Calculated properties

r²SCAN run on Ba3CrMgO6 [#15] finished: net magnetic moment = 0.18 μB/atom
PBE run on C5Si3Ta2 [#119], (001) plane strained biaxially by +1.6%, remaining dimensions unchanged finished: density of states within about 0.2 eV of the Fermi level = 0.424 states/eV per atom
PBE+D3(BJ) run on beta-indium monoselenide [#194] finished: calculated band gap = 0.36 eV; vs measured: band gap 1.34 eV (12 K, photoluminescence)
PBEsol run on tetragonal lead titanate, (001) in-plane biaxial strain of -3% finished: lowest optical phonon at the zone centre (negative if imaginary) = 101.5 cm⁻¹, mean electronic relative permittivity = 6.586, long-wavelength refractive index (mean over directions) = 2.566, birefringence (extraordinary less ordinary index) = -0.078; vs measured: unstrained PbTiO3 (P4mm): electronic permittivity 6.25, refractive index 2.6977 (at 589 nm)